First-principles data

DFT-PBEsol gives Hf2GaPb3 (P-4m2) (at p = 3 GPa) (remark: without LO-TO splitting) a maximum zone-center phonon frequency (no LO-TO splitting) of 161 cm^-1.
r2SCAN+rVV10 gives WRuIrRh (Pmmm) (on the lattice of WRuIrCo) a density of states within about 0.2 eV of the Fermi energy of 0.392 states/eV per atom, a Fermi velocity averaged over the Fermi surface of 6.476 10⁵ m/s, a polarization-averaged intraband plasma energy of 6.168 eV and an orientation-averaged ρλ product of 10.22 10⁻¹⁶ Ω m².
MACE-MPA-0 (machine-learned potential) gives K2CdTiO4 (I-4) (remark: doubtful: it relaxed to a cell whose proportions differ from the given one's by over 8%) a frequency of the lowest Γ-point optical mode (negative values denote imaginary frequencies) of 72.29 cm^-1.
r2SCAN+D3(BJ) predicts that gallium oxide (R-3) (at p = 9 GPa) has a cell volume per atom of 10 Å³ per atom. As measured, Ga2O3 (C2/m) at ambient pressure has a volume of 10.44 Å³/atom (273 K, diffraction).
MACE-MPA-0 (machine-learned potential) predicts that CoAu3 (P4/mmm) (remark: not the ground state; without LO-TO splitting) has a maximum zone-center phonon frequency (no LO-TO splitting) of 182 cm^-1.
DFT (r2SCAN) gives ordered In0.25Al0.75P0.25Sb0.75 (R3m) a unit cell dimension a of 4.322 Å, a cell parameter along the c axis of 42.22 Å, a D_calc of 4.317 g/cc and an average nearest-neighbor distance ⟨dNN⟩ of 2.579 Å.
HSE12s gives InGa5BAs7 (R3m) a cell volume per atom of 22 Å³ per atom.
DFT (LDA) predicts that La2NiGe3 (Pmm2) has a heat of formation of -0.8 eV atom⁻¹.
DFT-PBEsol gives Nb3Al5 (Fmm2) (remark: without LO-TO splitting) a maximum zone-center phonon frequency (no LO-TO splitting) of 315 cm^-1.
DFT (r2SCAN) gives In5Ga2As3Bi4 (R3m) (remark: metallic, and in good metals electrons carry most of the heat; the lattice part leaves out scattering by electrons, so may be too high) a frequency of the lowest Γ-point optical mode (negative values denote imaginary frequencies) of 17.71 cm^-1 and a lattice thermal conductivity in the c direction at 300 K of 1.526 W m-1 K-1.
AFQMC gives RbK2H3 (Immm) a cohesive energy of 1.801 eV atom⁻¹.
DFT-PBEsol gives SiCO2Cl (C2/m) a Hill shear modulus of 1.47 GPa, a Young's modulus (Voigt–Reuss–Hill average) of 3.52 GPa, a ν (Hill average) of 0.194, a polycrystalline longitudinal sound velocity of 1.502 km s⁻¹ and a vt (polycrystal) of 0.925 km s⁻¹.